Simulation summary

We ran r2SCAN on CeZn5 (P6/mmm) (+2.4% biaxial strain in the (11-20) plane) and found that its maximum site-projected spin moment is 0.937 μB.

We ran PW91 on CoCuIn2 (P-6m2) (at 6 GPa) and found that its electronic density of states near the Fermi level (within about 0.2 eV) is 0.670 states/eV per atom.

We ran SevenNet-l3i5 (machine-learned potential) on La₅AlO₉ (P3m1, #156) (remark: without LO-TO splitting) and found that its highest optical phonon frequency at Γ is 708 cm^-1.

When SnCuO₂ (Pm, #6) (external pressure of 1.5 GPa) is calculated with rev-vdW-DF2, the average volume per atom is 13.6 Å^3/atom.

When ordered Mg₀.₈Zn₀.₂O (Immm, #71) is calculated with SevenNet-l3i5+D3(BJ) (machine-learned potential), the frequency of the lowest Γ-point optical mode (negative values denote imaginary frequencies) is 139.7 cm^-1.

We ran LDA on CaZnGeAs₂ (P6̄m2, #187) and found that its average volume per atom is 23.0 Å^3/atom.

As measured, unstrained ZrO2 (P21/c) has a band gap of 5.5 eV. We ran PBEsol on monoclinic zirconium oxide (ε_[010] = -0.75%, uniaxial) and found that its calculated E_g is 3.60 eV.

We ran PBEsol on TaW3Mo2N6 (P3m1) (+1.6% biaxial strain in the (0001) plane, other dimensions held) and found that its electronic density of states near the Fermi level (within about 0.4 eV) is 0.513 states/eV per atom, its strain energy per atom is 13.08 meV/atom and its average in-plane stress (tensile positive) is 12.68 GPa.

We ran PBEsol on caesium cadmium bromide (CsCdBr₃) (P6₃/mmc, #194) (ε_[0001] = +0.5%, uniaxial) and found that its electron band mass is 0.31 mₑ.

When Ta₂NbCN₂ (Imm2, #44) (+1% equibiaxial strain in (001)) is calculated with vdW-DF-C09, the electronic density of states near the Fermi level (within about 0.4 eV) is 0.242 states/eV per atom.

We ran PBEsol on Ni₃Cu (P6̄m2, #187) and found that its net magnetization is 0.39 Bohr magnetons per atom.

When TiBiMn₂O₆ (R3, #146) is calculated with r2SCAN (remark: doubtful: it includes the strain energy of another functional's geometry), the formation enthalpy is -2.19 eV per atom.